Calculated properties

Compound  Symmetry  System  Method  Remark  Result  measured
Pb2Pt  P-3m1  -  LDA  -  single-crystal elastic constant C13 56.48 GPa; single-crystal elastic constant C33 91.18 GPa; single-crystal elastic constant C44 25.16 GPa; polycrystalline Poisson's ratio ν (Hill average) 0.386; polycrystalline P-wave velocity 2.465 km s⁻¹; polycrystalline shear wave velocity 1.061 km s⁻¹  -
hexagonal BN  -  -2.4% strain along [11-20], no Poisson relaxation  PBE  doubtful  orientationally averaged effective hole mass (harmonic average) 0.943 mₑ  -
smithsonite (ZnCO3)  R-3c  at 5 GPa  r²SCAN  -  average electron effective mass 0.72 mₑ  -
AsGaInSb  Pmm2  biaxially strained by +2.4% in the (100) plane  PBEsol  -  E(ε) − E(0) 10.87 meV per atom; mean in-plane stress (negative in compression) 2.360 GPa  -
Al2IrPt  P4/mmm  -  LDA (VWN)  -  calculated E_gap 0.0 eV  -
Mo2SSe2Te  P3m1  biaxially strained by +0.75% in the (0001) plane  PET-MAD-S 1.6+D3(BJ) (machine-learned potential)  -  atomic volume 21 Å³ per atom  -
Ga2AlAs3  I-4m2  -  PBE  -  isotropic shear modulus μ (Hill approximation) 40.37 GPa; VRH-averaged elastic modulus E 99.76 GPa; single-crystal elastic constant C11 123.8 GPa; single-crystal elastic constant C12 21.03 GPa; single-crystal elastic constant C13 43.91 GPa  -
Al2B4N5P  Cm  1 GPa  r2SCAN+rVV10  -  DOS near E_F (about ±0.4 eV) 0.081 states/eV per atom  -
Cl3FeRb  P6_3/mmc  -  LDA  -  DOS near E_F (about ±0.2 eV) 1.158 states/eV per atom; DOS spin polarization near E_F -100 %; largest local spin magnetic moment μ_spin 3.413 Bohr magnetons  ordered moment = 2 μB (for Fe, 1.6 K, neutron powder diffraction)
BiLiO3  R-3  -  r²SCAN  doubtful: it includes the strain energy of another functional's geometry  enthalpy of formation -1.3 eV/atom  -
MgO8Zn7  Pm  -  PBEsol  -  enthalpy of formation -1.6 eV/atom  -
GeSi7  Cm  0.5 GPa  HSE06  -  calculated E_g (direct) 1.545 eV  -